Simulation summary

Q: What does r2SCAN+rVV10 give for the (0001) surface of 2H-NbSe2 (P63/mmc)?
A: The work function is 5.63 eV.
When NbSe2 (P63/mmc) is measured, the work function is 5.9 eV.